DFT results

| compound | symmetry | system | functional | result | lab value |
|---|---|---|---|---|---|
| CrLi8 | I4/mmm | on the lattice of CrAu8 | r²SCAN | density of states within about 0.2 eV of the Fermi energy 0.296 states/eV per atom; spin polarization near the Fermi level -23.99 %; highest spin magnetic moment among all atomic sites 4.405 Bohr magnetons | - |
| Li6Ag2B | #225 | using the Pd6Ag2B cell parameters | PBEsol | density of states within about 0.2 eV of the Fermi energy 0.399 states/eV per atom | - |
| W3Zn | Pm-3n | on the lattice of Nb3Zn | WC | density of states within about 0.2 eV of the Fermi energy 0.443 states/eV per atom | - |
| Sr2SnPbSi | #6 | under biaxial strain of -1.2% in the (010) plane | r2SCAN+SOC | density of states within about 0.2 eV of the Fermi energy 0.321 states/eV per atom; E_strained − E_unstrained 2.784 meV atom⁻¹; mean biaxial stress (tension positive) -1.154 GPa | - |
| VSn2S2Se4 | #156 | using the TaSn2S2Se4 cell parameters | rev-vdW-DF2 | density of states within about 0.2 eV of the Fermi energy 0.496 states/eV per atom; spin polarization near the Fermi level 73.43 %; highest spin magnetic moment among all atomic sites 1.368 Bohr magnetons | - |
| TaN2F4 | #2 | +3% [001] uniaxial strain | optB88-vdW | density of states within about 0.2 eV of the Fermi energy 0.693 states/eV per atom | - |
| WRh | Pmma | +1.2% biaxial strain in the (010) plane | r2SCAN+SOC | density of states within about 0.2 eV of the Fermi energy 0.723 states/eV per atom; mean Fermi speed 5.083 10⁵ m/s; E_strained − E_unstrained 8.656 meV atom⁻¹; mean biaxial stress (tension positive) 7.735 GPa | - |
| CoPt3 | #221 | - | WC | density of states within about 0.2 eV of the Fermi energy 1.392 states/eV per atom; mean Fermi speed 3.020 10⁵ m/s; spin polarization near the Fermi level -45.21 %; highest spin magnetic moment among all atomic sites 1.957 Bohr magnetons | ordered moment 1.64 μB (for Co, polarized neutron diffraction) |
| purple plague (AuAl2) | #225 | under biaxial strain of -0.5% in the (111) plane | HSE06 | density of states within about 0.2 eV of the Fermi energy 0.264 states/eV per atom; mean Fermi speed 12.43 10⁵ m/s; E_strained − E_unstrained 0.396 meV atom⁻¹; mean biaxial stress (tension positive) -0.715 GPa | - |
| B3Al2N3P2 | #160 | - | r2SCAN+SOC | density of states within about 0.2 eV of the Fermi energy 0.129 states/eV per atom | - |
| TaV5 | #164 | - | PBEsol | density of states within about 0.2 eV of the Fermi energy 1.596 states/eV per atom; isotropic shear modulus μ (Hill approximation) 46.26 GPa; Young's modulus (Voigt–Reuss–Hill average) 128.7 GPa; c11 252.0 GPa; c12 167.5 GPa; c13 170.3 GPa | - |
| YZrF6 | Fm-3m | +1.5% uniaxial strain along [110], other dimensions held | HSE06 | density of states within about 0.2 eV of the Fermi energy 0.553 states/eV per atom; E_strained − E_unstrained -7.889 meV atom⁻¹; uniaxial normal stress (compression negative) 1.088 GPa | - |
| Sr2Ir2GaSn | #99 | - | HSE06 | density of states within about 0.2 eV of the Fermi energy 0.443 states/eV per atom | - |
| V2Fe | #164 | 5 GPa | HISS | density of states within about 0.2 eV of the Fermi energy 0.222 states/eV per atom | - |
| Ti2SiGe | P2/m | - | HSE06 | density of states within about 0.2 eV of the Fermi energy 0.336 states/eV per atom; mean Fermi speed 4.444 10⁵ m/s; isotropic shear modulus μ (Hill approximation) 42.86 GPa; Young's modulus (Voigt–Reuss–Hill average) 115.8 GPa; νH 0.351; longitudinal wave velocity of the polycrystalline aggregate 5.893 km/s | - |
| Rh3NiGa2 | #164 | - | HISS | density of states within about 0.2 eV of the Fermi energy 0.161 states/eV per atom; spin polarization near the Fermi level -17.92 %; isotropic shear modulus μ (Hill approximation) 108.5 GPa; Young's modulus (Voigt–Reuss–Hill average) 279.3 GPa; c11 368.1 GPa; c12 145.0 GPa | - |